DFT results

At the PET-OMAD-S (machine-learned potential) level, MgCdSTe [#160] shows a volume of 28.3 Å³/atom.
According to DFT-r2SCAN, the Ta-Pt-Zn compound TaPt3Zn2 [#123] (remark: without LO-TO splitting) has a highest zone-center phonon frequency of 210 cm-1.
According to MACE-MPA-0 (machine-learned potential), SrO2 [P42/mnm] has a volume of 16.4 Å³/atom. When SrO2 (I4/mmm) is measured, the volume is 13.76 Å³/atom (diffraction).
At the TM level, Zr3AgZn2 [P4/mmm] (+1.6% biaxial strain in the (001) plane) shows a density of states within about 0.2 eV of the Fermi level of 0.736 states/eV per atom.
According to DFT-r2SCAN, the Hf-V-Pt compound Hf2V3Pt [#166] (+1.5% uniaxial strain along [0001]) has a volume of 16.3 Å³/atom.
According to DFT (LDA), barium copper oxide (Ba2Cu3O5) [#65] has a volume of 14.3 Å³/atom.
At the HISS+SOC level, potassium indium sulfide (KInS) [#11] (+3% biaxial strain in the (001) plane, other dimensions held) shows a calculated smallest direct gap of 2.077 eV.
At the PBEsol0 level, rubidium beryllium fluoride (RbBe2F5) [#5] (+1.5% shear strain between [010] and [100]) shows a calculated smallest direct gap of 10.30 eV.
At the M06-SX level, cesium palladium bromide (CsPdBr3) [#12] (+4.5% biaxial strain in the (100) plane) shows a calculated smallest direct gap of 3.166 eV.
According to DFT-PBEsol, magnesium zinc selenide (MgZn2Se3) [#119] (-2% biaxial strain in the (001) plane) has an energy relative to the unstrained cell of 4.219 meV/atom and a mean in-plane stress, positive in tension of -1.407 GPa.
According to PBEsol+D3(BJ), MgZn2CdTeSSe2 [#6] has a volume of 24.4 Å³/atom.
According to rVV10, Zr3S3Se2Te [P3m1] (-2.4% biaxial strain in the (0001) plane, other dimensions held) (remark: without LO-TO splitting) has a highest zone-center phonon frequency of 332 cm-1.
According to HSE12s, rubidium iron selenide (RbFeSe2) [#15] has a largest spin moment on one atom of 3.880 μB. In the lab, it shows an ordered moment of 2.66 μB (for Fe, moment perpendicular to chain).
According to DFT-r2SCAN, Ca2SnSe2S [#44] has a longest distance from Sn to its first shell of neighbours of 3.031 Å.
At the DFT-PBEsol level, the Ti-Mo-Al compound TiMo2Al9 [#69] shows a density of states within about 0.4 eV of the Fermi level of 0.387 states/eV per atom.
At the r2SCAN+rVV10 level, hafnium ditelluride (HfTe2) [#186] (-2% biaxial strain in the (0001) plane) (remark: without LO-TO splitting) shows a highest zone-center phonon frequency of 194 cm-1.